monoclinic F3InTl (C2/m, No. 12), (010) facet, film 8.7 angstroms in thickness; PBEsol; electron affinity: 3.5 eV
monoclinic FN5Y6 (C2/m, No. 12), (010) facet, film 15.5 angstroms in thickness; r2SCAN+SOC; surface energy: 2.6 J/m²
Ba2Pt4NiGe3 (P-4m2), neutral Pt vacancy (site 2 of 3), 30-atom cell, from the pure elements; PBEsol; formation energy: 1.2 eV
Pt3Ag (P-6m2), neutral Pt vacancy (next to 3 Ag and 9 Pt), 36-atom cell, Pt-rich; r2SCAN+rVV10 (remark: doubtful: it includes the strain energy of another functional's geometry); formation energy: 1.6 eV
rhombohedral CuRu3Ta2Ti2 (R3m, No. 160), neutral Ta antisite on the Ru site (Ta_{Ru}) (site 2 of 3), 32-atom host supercell, chemical potentials taken from the elemental phases; r²SCAN (remark: doubtful); formation energy: 0.9 eV
tetragonal Al2Ru4TaTi (P4/mmm, No. 123); r²SCAN; lattice constant a: 4.318 Å; lattice constant c: 6.103 Å
triclinic Al10Ga13N25Pb2 (P1, No. 1), pair in the far arrangement; PBEsol (remark: doubtful: the reference from which the result counts may be unsound); interaction energy of the pair (negative for attraction): -0.294 eV
cubic DyTl3 (Pm-3m, No. 221), substitutional Cd impurity at the Tl site (Cd_{Tl}), 1 of 24 replaced; SevenNet-0 (machine-learned potential); substitution energy: -0.1 eV
LaAlNb2O8 (P2); HSE12 (remark: doubtful); hole mass (harmonic mean over directions): 1.219 m_e
monoclinic CaIn2Ni2 (C2/m, No. 12), (010) facet, film 8.0 angstroms in thickness; MACE-MPA-0 (machine-learned potential); surface energy: 0.9 J/m²
normal spinel Al2NiO4, substitutional Zn impurity at the Al site (Zn_{Al}), 1 of 16 replaced; PBEsol; substitution energy: 4.3 eV
BaIn2Ir4Sn4 (I-42m), As substituting for Sn, 1 in 12; r²SCAN; lattice constant a: 7.137 Å; lattice constant c: 9.522 Å; mean distance from the doped site to its 4 nearest neighbours: 2.486 Å; change in volume per atom: -0.881 %
LaScO3 (P21/m), (001) surface, 19.2 Å film; TASK (remark: doubtful: the result may have an error that comes from the set-up or the analysis); computed band gap: 5.1 eV; vs experiment: bulk LaScO3 (Pnma): band gap 6.0 eV (onset of optical conductivity)
monoclinic SSc2Se5Zr2 (Pm, No. 6); PBEsol; volume: 23 Å³ per atom
CsAsF4 (C2), (100) surface, 15.2 Å film; PBEsol; electron affinity: 2.2 eV
orthorhombic Mo3Se8V (Pmm2, No. 25), substitutional S impurity at the Se site (S_{Se}) (site 2 of 4), x_S = 12.5%; BEEF-vdW; density of states within about 0.4 eV of the Fermi level: 0.364 states/eV per atom
AlSnO3 (P-31m), (10-10) surface, 8.6 Å film; mBEEF (remark: doubtful: it includes the strain energy of another functional's geometry); surface energy: 1.1 J/m²
InAl4As4Sb (R3m); PET-OMAD-S+D3(BJ) (machine-learned potential); shear modulus (Hill average): 29.98 GPa; Young's modulus (Hill average): 77.83 GPa; elastic constant C11: 108.7 GPa; elastic constant C12: 43.65 GPa; elastic constant C13: 37.45 GPa; elastic constant C33: 123.4 GPa
monoclinic Cu2STe (P2_1, No. 4); HSE12s; density of states within about 0.4 eV of the Fermi level: 0.103 states/eV per atom
trigonal SeTe7TiZr3 (P3m1, No. 156), neutral Ti antisite on the Te site (Ti_{Te}) (site 2 of 7), 36-atom host supercell, chemical potentials taken from the elemental phases; rVV10; formation energy: 3.6 eV
tetragonal Al2Ga2Mg (I4/mmm, No. 139); r²SCAN; density of states within about 0.2 eV of the Fermi level: 0.265 states/eV per atom
cubic MgNi4Sc (F-43m, No. 216), neutral Mg vacancy (V_{Mg}), 24 atoms per supercell; r²SCAN; mean outward shift of the defect site's first shell of neighbours: -0.022 Å; largest shift of a host atom: 0.246 Å
monoclinic InPd2Sb (P2_1/c, No. 14), (100) facet, film 7.9 angstroms in thickness; vdW-DF3-opt1 (remark: doubtful: it includes the strain energy of another functional's geometry); surface energy: 1.3 J/m²
Ga2Al3PAs4 (Imm2); r²SCAN; lattice constant a: 3.986 Å; lattice constant b: 3.986 Å; lattice constant c: 28.12 Å